Computed values

| crystal | space group | theory | result | measured |
|---|---|---|---|---|
| Cs3AgAu2Sb2 | C2/m | HSE06 | calculated band-gap energy 1.72 eV | - |
| iodine (I) | #71 | r2SCAN+D3 | magnetization M 0.00 μB per atom | - |
| BaGa2Te4 | P4/nbm | HSE06 | calculated smallest valence-to-conduction band separation at the same k-point 1.15 eV | - |
| Ag2TeCl6 | #162 | an optimally tuned hybrid with spin-orbit coupling | calculated band-gap energy 2.62 eV | - |
| Mn6FeCuGe | Pmn21 | r²SCAN | maximum local magnetic moment 3.67 μB; magnetisation μ_0M 0.00 T; Fermi-level spin polarization magnitude 0.0 %; energy change from FM to the most stable non-FM ordering -116.3 meV per magnetic atom | - |
| KScMo2O8 | P-3m1 | r²SCAN | crystal density 3.22 g cm⁻³; energy relative to the most stable decomposition products -12 meV per atom; E_coh per atom 5.82 eV atom⁻¹ | density 3.21 g/cm³ (X-ray density) |
| Rb2Mn5Te6 | #22 | PBE | magnetization M 0.38 μB per atom | - |
| Li2MgMn3O8 | R-3m | r²SCAN | maximum local magnetic moment 2.54 μB; magnetisation μ_0M 0.00 T; energy change from FM to the most stable non-FM ordering -0.7 meV per magnetic atom | Li2MgMn3O8 (P4332): net moment 0.643 μB/atom (roughly, at 1.8 K, by magnetisation measurements, on a polycrystal); Li2MgMn3O8 (cation-ordered cubic spinel, P4332): ordered moment 3 μB (powder, for Mn, 1.8 K, SQUID magnetisation isotherm up to 7 T) |
| Lu3Ni2 | #148 | r²SCAN | crystal density 10.42 g cm⁻³; energy relative to the most stable decomposition products 14 meV per atom; E_coh per atom 4.82 eV atom⁻¹; total DOS at the Fermi energy 0.95 per eV per atom | - |
| KLaO2 | #141 | HSE06 | calculated band-gap energy 4.72 eV | - |
| schiavinatoite (NbBO4) | - | r2SCAN+rVV10 | mean atomic volume 8.8 Å³/atom | volume 8.81 Å³/atom (diffraction) |
| Zn(OH)2·H2O | #7 | r²SCAN | ΔE_f -1.16 eV atom⁻¹ | - |
| ordered Ta0.5Nb0.5C | #141 | r²SCAN | crystal density 11.06 g cm⁻³; energy relative to the most stable decomposition products 0 meV per atom; E_coh per atom 8.07 eV atom⁻¹; total DOS at the Fermi energy 0.32 per eV per atom | - |
| ε-zirconium dihydride | #139 | r²SCAN | crystal density 5.64 g cm⁻³; energy relative to the most stable decomposition products -58 meV per atom; E_coh per atom 4.09 eV atom⁻¹; total DOS at the Fermi energy 0.18 per eV per atom | density 5.61 g/cm³ (fct), cohesive energy 4.19 eV per atom |
| WTc3 | #194 | r²SCAN | ΔE_f 0.14 eV atom⁻¹ | - |
| Cs2Pt3S4 | #69 | PBE | mean atomic volume 28.7 Å³/atom | volume 26.22 Å³/atom (diffraction) |